Calculated properties

a hybrid's calculation of manganese's light (HSE06 ΔSCF on r2SCAN+U's structure, scaled to measurement) gives Mg₃Ba₂F₁₀ (C2/m) an energy of Mn²⁺'s emission of 2.02 eV.

a hybrid's calculation of manganese's light (HSE06 ΔSCF on r2SCAN+U's structure, scaled to measurement) gives TaAlCaSrO₆ (I4̄) (ion: Mn2+, site: Ca) an energy of Mn²⁺'s emission of 1.84 eV.

a hybrid's calculation of manganese's light (HSE06 ΔSCF on r2SCAN+U's structure, scaled to measurement) gives Ca5(HAsO4)2(AsO4)2·4H2O (C2/c) an energy of Mn²⁺'s emission of 2.17 eV.

a hybrid's calculation of manganese's light (HSE06 ΔSCF on r2SCAN+U's structure, scaled to measurement) predicts that Ga₂CdCaBaGeO₈ (P3) has an energy of Mn²⁺'s emission of 2.25 eV.